DFT results

Compound	Symmetry	Case	Functional	Remark	Result	experimental value
NiCr2PtO6	#65	-	PBE+U	-	V/N 11.1 Å^3/atom	-
AlSb	P4/nmm	-	optB88-vdW	doubtful	density of states within about 0.2 eV of the Fermi energy 0.556 states/eV per atom; mean magnitude of the group velocity on the Fermi surface 8.111 10⁵ m/s	-
Sn2SeTe	#166	-	PET-OMat-S (machine-learned potential)	without LO-TO splitting	highest-frequency Γ mode without LO–TO splitting 117 cm-1	-
CoCdSb2S2	#6	-	PBEsol	doubtful: it includes the strain energy of another functional's geometry	E_f -0.25 eV/atom	-
cubic SRO	#221	external pressure of 12 GPa	r2SCAN	not the ground state	net magnetization 0.42 Bohr magnetons per atom	SrRuO3 (orthorhombic distorted perovskite (GdFeO3 type), Pnma) at ambient pressure: saturation moment per atom 0.28 μB (high-field magnetization)
GeSi5C5Sn	#156	-	LDA	doubtful: it includes the strain energy of another functional's geometry	E_f 0.21 eV/atom	-
CaZn2P2	#164	-	PET-OMAD-S+D3(BJ) (machine-learned potential)	-	V/N 17.7 Å^3/atom	volume 19.31 Å³/atom (diffraction)
Mg2TiMnO6	#123	-	PBE	not the ground state	V/N 10.8 Å^3/atom	-
Ge2SeTe	Cm	+3.6% shear strain between [100] and [010]	SevenNet-l3i5 (machine-learned potential)	doubtful: a label or description may not fit the structure that was computed	E(ε) − E(0) 0.803 meV per atom; shear stress 0.290 GPa	-
MoRu2Al	#225	external pressure of 6 GPa	r2SCAN+rVV10	-	V/N 13.7 Å^3/atom	-
AlPO4	P21	-3% biaxial strain in the (010) plane	PBE	-	computed direct gap Eg,dir 5.599 eV	-
Ni2In2SnSb	P-4m2	on the lattice of Au2In2SnSb	PBEsol	-	average nearest-neighbor distance 2.843 angstrom; avg. NN distance at the Ni site (8 neighbors) 2.877 angstrom	-
WSeTe	#187	+1% (0001) biaxial strain	rev-vdW-DF2	-	frequency of the lowest Γ-point optical mode (negative values denote imaginary frequencies) 22.53 cm-1	-
RbAlPBr	Cc	+1.5% biaxial strain in the (100) plane, other dimensions held	PBE+D3(BJ)	-	computed direct gap Eg,dir 2.009 eV	-
In3GaAl3As7	#160	-	PBEsol	-	E_f -0.29 eV/atom	-
Ba2ZrTiO6	#123	-0.5% (100) biaxial strain	rigid-ion Morse (force field)	-	frequency of the lowest Γ-point optical mode (negative values denote imaginary frequencies) 105.3 cm-1	-